DFT results

Measurements on Ta3Sn (A15, Pm-3n) at ambient pressure find a = 5.276 Å. DFT-r2SCAN predicts that cubic Ta3Sn (#223) (at 4 GPa) has a unit-cell edge length a of 5.263 Å, a theoretical density of 15.07 g/cc, a mean nearest-neighbour distance of 2.709 Å, a shortest center-to-vertex distance in the Ta coordination polyhedron of 2.632 Å, a distance from Ta to its farthest first-shell neighbor of 3.223 Å and a volume strain ε_V of -1.988 %. DFT-HSE06 gives monoclinic Li2AgAsSeS3 (#8) (+1.2% (100) biaxial strain) a unit-cell edge length a of 8.127 Å, a b-axis lattice constant of 8.179 Å, a cell parameter along the c axis of 6.716 Å, a theoretical density of 3.499 g/cc, a mean nearest-neighbour distance of 2.310 Å and a shortest center-to-vertex distance in the Ag coordination polyhedron of 2.591 Å. HSE06+D3 gives C9H9NO2 (P-1) (+1.2% biaxial strain in the (001) plane) a unit-cell edge length a of 7.384 Å, a b-axis lattice constant of 8.220 Å, a cell parameter along the c axis of 8.216 Å, a theoretical density of 1.413 g/cc, a mean nearest-neighbour distance of 1.132 Å and a shortest center-to-vertex distance in the N coordination polyhedron of 1.010 Å. Experiment gives unstrained Ag3P11 (monoclinic, Cm) a density of 3.88 g/cm³ (X-ray density, X-ray diffraction). DFT-r2SCAN predicts that Ag3P11 (Cm) (+2% biaxial strain in the (100) plane) has a unit-cell edge length a of 13.01 Å, a b-axis lattice constant of 7.726 Å, a cell parameter along the c axis of 6.757 Å, a theoretical density of 3.743 g/cc, a mean nearest-neighbour distance of 2.267 Å and a shortest center-to-vertex distance in the P coordination polyhedron of 2.188 Å. DFT-PBEsol predicts that tetragonal Mn2NiIn3 (#123) (+2% (110) biaxial strain) has a unit-cell edge length a of 3.006 Å, a cell parameter along the c axis of 10.89 Å, a theoretical density of 8.664 g/cc, a mean nearest-neighbour distance of 2.739 Å, a shortest center-to-vertex distance in the Ni coordination polyhedron of 2.664 Å and a distance from Ni to its farthest first-shell neighbor of 3.006 Å. DFT-r2SCAN predicts that orthorhombic In4AlP4Sb (#44) (+1.5% (001) biaxial strain) has a unit-cell edge length a of 4.265 Å, a b-axis lattice constant of 4.266 Å, a cell parameter along the c axis of 29.19 Å, a theoretical density of 4.577 g/cc, a mean nearest-neighbour distance of 2.555 Å and a shortest center-to-vertex distance in the Al coordination polyhedron of 2.441 Å. rev-vdW-DF2 predicts that hexagonal vanadium ditelluride (#186) (at 0.5 GPa) has a unit-cell edge length a of 3.574 Å, a cell parameter along the c axis of 13.43 Å, a theoretical density of 6.846 g/cc, a mean nearest-neighbour distance of 2.690 Å, a shortest center-to-vertex distance in the Te coordination polyhedron of 2.689 Å and a distance from Te to its farthest first-shell neighbor of 2.693 Å. DFT-r2SCAN gives tetragonal Co5CuAl4 (#123) (at 2.5 GPa) a unit-cell edge length a of 2.830 Å, a cell parameter along the c axis of 13.91 Å, a theoretical density of 6.946 g/cc, a mean nearest-neighbour distance of 2.432 Å, a shortest center-to-vertex distance in the Al coordination polyhedron of 2.426 Å and a distance from Al to its farthest first-shell neighbor of 2.830 Å. DFT-HSE06 predicts that rhombohedral Zn3In2Se6 (#146) has a unit-cell edge length a of 7.039 Å, a cell parameter along the c axis of 20.03 Å, a theoretical density of 5.215 g/cc, a mean nearest-neighbour distance of 2.485 Å, a shortest center-to-vertex distance in the Se coordination polyhedron of 2.407 Å and a distance from Se to its farthest first-shell neighbor of 2.640 Å. When C7H5Br2NO2 (P-1) is measured, a = 4.259, b = 8.674, c = 12.083 Å (single crystal, 293 K, single-crystal X-ray diffraction, on the paper's own axes). r2SCAN+D3(BJ) predicts that C7H5Br2NO2 (P-1) (+1% uniaxial strain along [010]) has a unit-cell edge length a of 4.268 Å, a b-axis lattice constant of 8.761 Å, a cell parameter along the c axis of 11.70 Å, a theoretical density of 2.381 g/cc, a mean nearest-neighbour distance of 1.238 Å and a shortest center-to-vertex distance in the Br coordination polyhedron of 1.892 Å. DFT-r2SCAN predicts that trigonal Rb2AgCrI6 (#164) (AFM, alternating (0001) planes) has a unit-cell edge length a of 8.077 Å, a cell parameter along the c axis of 7.178 Å, a theoretical density of 4.473 g/cc and a mean nearest-neighbour distance of 3.021 Å. In the lab, C22H12S2 (P21) shows a = 6.187, b = 7.662, c = 16.21 Å (single crystal, 293 K, single-crystal X-ray diffraction, on the paper's own axes). r2SCAN+D3(BJ) gives monoclinic C22H12S2 (#4) (at 2 GPa) a unit-cell edge length a of 5.968 Å, a b-axis lattice constant of 6.990 Å, a cell parameter along the c axis of 15.83 Å, a theoretical density of 1.714 g/cc, a mean nearest-neighbour distance of 1.203 Å and a shortest center-to-vertex distance in the C coordination polyhedron of 1.080 Å. DFT-HSE06 gives tetragonal Mg2CdZn2Te5 (#119) a unit-cell edge length a of 4.477 Å, a cell parameter along the c axis of 31.96 Å, a theoretical density of 4.819 g/cc and a mean nearest-neighbour distance of 2.727 Å. DFT-PBEsol gives IrNi5 (C2/m) (-0.8% uniaxial strain along [001]) a unit-cell edge length a of 7.920 Å, a b-axis lattice constant of 3.552 Å, a cell parameter along the c axis of 4.966 Å, a theoretical density of 12.19 g/cc, a mean nearest-neighbour distance of 2.463 Å and a shortest center-to-vertex distance in the Ir coordination polyhedron of 2.483 Å. DFT-PBEsol predicts that ZrCo3 (Pm-3m) has a unit-cell edge length a of 3.685 Å, a theoretical density of 8.893 g/cc and a mean nearest-neighbour distance of 2.606 Å. DFT-r2SCAN predicts that rhombohedral Ca2BiI (#166) (P2/m-ordered, unlike-pair fraction 50%) has a unit-cell edge length a of 4.671 Å, a cell parameter along the c axis of 22.94 Å, a theoretical density of 4.793 g/cc and a mean nearest-neighbour distance of 3.225 Å. Measurements on IrF4 (Fdd2) find a = 9.25 Å (296 K, X-ray powder diffraction, on the paper's own axes). DFT-r2SCAN gives orthorhombic iridium tetrafluoride (#43) (at 5 GPa) a unit-cell edge length a of 9.073 Å, a b-axis lattice constant of 9.667 Å, a cell parameter along the c axis of 5.310 Å, a theoretical density of 7.651 g/cc, a mean nearest-neighbour distance of 1.921 Å and a shortest center-to-vertex distance in the Ir coordination polyhedron of 1.874 Å. When unstrained Ti6O (P-31m) is measured, a = 5.13, c = 4.74 Å (diffraction). DFT-r2SCAN gives trigonal Ti6O (#162) (-2.4% (11-20) biaxial strain) a unit-cell edge length a of 5.039 Å, a cell parameter along the c axis of 4.613 Å, a theoretical density of 4.858 g/cc, a mean nearest-neighbour distance of 2.068 Å, a shortest center-to-vertex distance in the O coordination polyhedron of 2.055 Å and a distance from O to its farthest first-shell neighbor of 2.100 Å. DFT-PBEsol predicts that monoclinic Au5Ni4 (#12) (treated as non-magnetic) has a unit-cell edge length a of 8.736 Å, a b-axis lattice constant of 3.695 Å, a cell parameter along the c axis of 8.284 Å, a theoretical density of 15.95 g/cc and a mean nearest-neighbour distance of 2.641 Å. DFT-PBEsol predicts that BaSrTi2O6 (P4mm) (-0.8% biaxial strain in the (001) plane) has a unit-cell edge length a of 3.897 Å, a cell parameter along the c axis of 7.998 Å, a theoretical density of 5.696 g/cc, a mean nearest-neighbour distance of 2.069 Å, a shortest center-to-vertex distance in the Ti coordination polyhedron of 1.838 Å and a distance from Ti to its farthest first-shell neighbor of 2.201 Å. DFT-r2SCAN predicts that orthorhombic Ge2Si11C (#44) (at 12 GPa) has a unit-cell edge length a of 3.634 Å, a b-axis lattice constant of 3.637 Å, a cell parameter along the c axis of 36.17 Å, a theoretical density of 3.238 g/cc, a mean nearest-neighbour distance of 2.213 Å and a shortest center-to-vertex distance in the Ge coordination polyhedron of 2.280 Å. DFT-r2SCAN predicts that CaCuO2 (Cmmm) (at 16 GPa) has a unit-cell edge length a of 5.270 Å, a b-axis lattice constant of 10.74 Å, a cell parameter along the c axis of 2.974 Å, a theoretical density of 5.350 g/cc, a mean nearest-neighbour distance of 2.010 Å and a shortest center-to-vertex distance in the Ca coordination polyhedron of 2.344 Å. DFT-PBEsol gives a two-dimensional structure of SnHgSe2 a unit-cell edge length a of 4.216 Å, a mean nearest-neighbour distance of 2.671 Å and a distance between the outermost atomic planes of 5.016 Å. Experimentally, PbZrO3 (Amm2) has a = 4.134, b = 5.89, c = 5.897 Å (diffraction, on the paper's own axes). Experimentally, PbZrO3 (Pbam) has a density of 8.3 g/cm³. DFT-HSE06 predicts that orthorhombic lead zirconate (#38) has a unit-cell edge length a of 4.129 Å, a b-axis lattice constant of 5.877 Å, a cell parameter along the c axis of 6.014 Å, a theoretical density of 7.885 g/cc, a mean nearest-neighbour distance of 2.090 Å and a shortest center-to-vertex distance in the Pb coordination polyhedron of 2.331 Å.